First-principles data

Formula & Symmetry & System & Functional & Remark & Calculated minimum vertical band gap [eV] & measured \\
\hline
NaNO2 (sodium nitrite) & Imm2 & (010)-plane biaxial strain: +1%, cell clamped out of plane & r²SCAN & - & 2.966 & unstrained NaNO2 (Imm2): optical gap = 3.14 eV (293 K) \\
calcite CaCO3 & R-3c & at 5 GPa & r²SCAN & - & 5.867 & - \\
wurtzite BP & P63mc & -1.2% biaxial strain in the (11-20) plane & HSE & - & 3.453 & BP (F-43m): smallest direct gap = 4.25 eV (film, photo- and electroreflectance) \\
α-lithium aluminate & - & - & rSCAN & - & 7.737 & - \\
NaCl (sodium chloride) & - & at p = 4 GPa & HSE & - & 7.136 & NaCl (Fm-3m) at ambient pressure: band gap = 9.0 eV \\
cubic Li3Bi & Fm-3m & - & r2SCAN+D3(BJ) & - & 1.776 & - \\
hexagonal lanthanum oxide & - & +0.5% axial strain in the [11-20] direction & PBE+D3(BJ) & - & 3.987 & La2O3 (C-form, Ia-3): optical gap = 5.6 eV (film, onset of strong absorption, UV absorption edge) \\
rutile magnesium fluoride & P4_2/mnm & at p = 6 GPa & GLLB-SC & - & 13.05 & MgF2 (P42/mnm) at ambient pressure: optical gap = 11.8 eV (single crystal, approximate one-photon absorption edge) \\
ordered Si0.5Ge0.5 & Pmma & - & GW (G0W0@PBE) & - & 1.076 & - \\
fluorite CdF2 & Fm-3m & - & GLLB-SC & - & 6.607 & smallest direct gap = 8.7 eV \\
Ca3BN3 & P4/mmm & (001)-plane biaxial strain: -3.6%, cell clamped out of plane & MS2 & - & 0.474 & - \\
PtS (platinum(II) sulfide) & P4_2/mmc & biaxially strained by -1% in the (001) plane & mBJ & - & 0.856 & PtS (tetragonal, B17, P42/mmc): band gap = 0.64 eV (polycrystal, thermal gap, p-type) \\
rock-salt calcium sulfide & - & - & GGA-PBEsol & - & 3.004 & smallest direct gap = 5.3 eV \\
ZrPtGe & F-43m & - & HSE & - & 2.538 & - \\
defect chalcopyrite CdIn2Se4 & I-4 & - & PBE0 & - & 2.465 & smallest direct gap = 1.49 eV (β, absorption edge) \\
β-cristobalite silica & I-42d & - & HSE06@PBE & - & 7.630 & SiO2 (P42/mnm): optical gap = 8.75 eV (single crystal, 290 K, optical absorption threshold) \\
B1 strontium oxide & - & biaxially strained by +0.75% in the (001) plane & GLLB-SC & - & 6.925 & SrO (Fm-3m): smallest direct gap = 5.79 eV (at X, at an unstated temperature, by optical measurements, on a single crystal) \\
cubic cesium silver antimony chloride & - & (111)-plane biaxial strain: +3.6%, cell clamped out of plane & r²SCAN & - & 2.611 & - \\
anatase TiO2 & I41/amd & - & PBE0 & - & 4.728 & smallest direct gap = 3.98 eV (anatase, experiment quoted from earlier work) \\
rhombohedral LaAlO3 & R-3c & - & GGA-PBEsol & - & 3.977 & band gap = 5.6 eV (perovskite) \\
SnSi2 & I-4m2 & - & GGA-PBEsol & - & 0.254 & - \\
Ga2AlP3 & P3m1 & - & GW (G0W0@PBE) & - & 2.775 & - \\
zinc-blende CdTe & F-43m & - & B3LYP & - & 1.860 & band gap = 1.44 eV (cubic, direct) \\
cassiterite (tin dioxide) & - & biaxially strained by -4.5% in the (001) plane & HSE06@PBE & - & 3.203 & unstrained SnO2 (rutile, P42/mnm): band gap = 3.5 eV \\
In2AlN3 & P-3m1 & +2.4% axial strain in the [0001] direction & GGA-PBE & - & 0.684 & - \\
ZnO (zinc oxide) & F-43m & -4.5% axial strain along [111] at fixed cross-section & PBE0 & - & 3.144 & unstrained ZnO (zinc blende, F-43m): band gap = 3.27 eV \\
hexagonal Li3P & P63/mmc & +2% biaxial strain in the (11-20) plane, other dimensions held & GW (G0W0@PBE) & - & 2.894 & - \\
BeTe (beryllium telluride) & F-43m & biaxially strained by +1.2% in the (110) plane & PBE+D4 & - & 3.433 & unstrained BeTe (F-43m): smallest direct gap = 4.1 eV (298 K) \\
rock-salt sodium bromide & - & biaxially strained by -0.5% in the (110) plane & HSE & - & 5.277 & unstrained NaBr (Fm-3m): band gap = 7.1 eV \\
rhombohedral germanium telluride & - & at p = 4 GPa & AM05 & doubtful: the gap is so narrow that the bands may be crossed or inverted & 0.194 & - \\
2H-germanium carbide & - & at p = 1.5 GPa & HSE & - & 4.022 & - \\
KO3Cl phase II & R3m & - & GGA-PBEsol & - & 5.023 & KO3Cl (P21/m): band gap = 8.0 eV (reflection and photoemission yield spectra) \\